In experiments on NiIn (P6/mmm), the formation enthalpy is -47.3 kJ/mol (at 298 K). At the DFT (r2SCAN) level, epsilon-NiIn (space group P6/mmm) shows an enthalpy of formation of -0.2 eV atom⁻¹.